First-principles data

1. BI₃ (P6₃/m), at 6 GPa: LDA CBM effective mass 0.59 m0
2. GeClI (Pnma): LDA CBM effective mass 0.40 m0
3. beta-Zn₂V₂O₇ (C2/m), [010]–[100] shear strain: +3.6%: GGA-PBEsol (remark: doubtful: it relaxed to a cell whose proportions differ from the given one's by over 8%) CBM effective mass 1.35 m0
4. silver zinc indium telluride (AgZnInTe₃) (Cm): LMBJ CBM effective mass 0.13 m0
5. N-Nb2O5 (C2/m), -2.4% biaxial strain in the (001) plane: HSE06 CBM effective mass 0.77 m0; vs experimental value: unstrained Nb2O5 (phase not stated): electron mass 3 m_e (density-of-states)
6. ZnGa2S2TeSe (P1): r²SCAN CBM effective mass 0.20 m0
7. WSSe (P6̄m2), +0.5% (0001) biaxial strain: rev-vdW-DF2 CBM effective mass 0.44 m0
8. La2TaNbO8 (Pnc2), at 12 GPa: GGA-PBEsol (remark: doubtful) CBM effective mass 2.42 m0
9. CsRb₃P₂I₁₀ (Pmm2): PBEsol+D3 (remark: doubtful) CBM effective mass 0.56 m0
10. B₅AlN₄P₂ (R3), +1% (0001) biaxial strain: r²SCAN CBM effective mass 0.72 m0
11. AgAuZnSiS₄ (I4̄): GGA-PBEsol CBM effective mass 0.15 m0
12. hexagonal ZnS: LDA CBM effective mass 0.17 m0; vs experimental value: electron mass 0.28 m_e (experimental value quoted from Madelung's 1992 compilation)
13. calcium oxide (CaO) (Pm3̄m), at 4 GPa: r²SCAN CBM effective mass 0.60 m0; vs experimental value: CaO (phase not stated) at ambient pressure: electron mass 0.68 m_e (700 to 800 K, polaron, Hall mobility)
14. C6H2I4 (P21/c): MS-B86bl CBM effective mass 1.16 m0
15. magnesium scandium oxide (Mg₃Sc₂O₆) (R3m): r2SCAN+rVV10 CBM effective mass 0.78 m0
16. CO₂ (P4₂/mnm), at 2 GPa: TASK (remark: doubtful: the k-points may have missed a band edge, or a crossing of bands) CBM effective mass 3.30 m0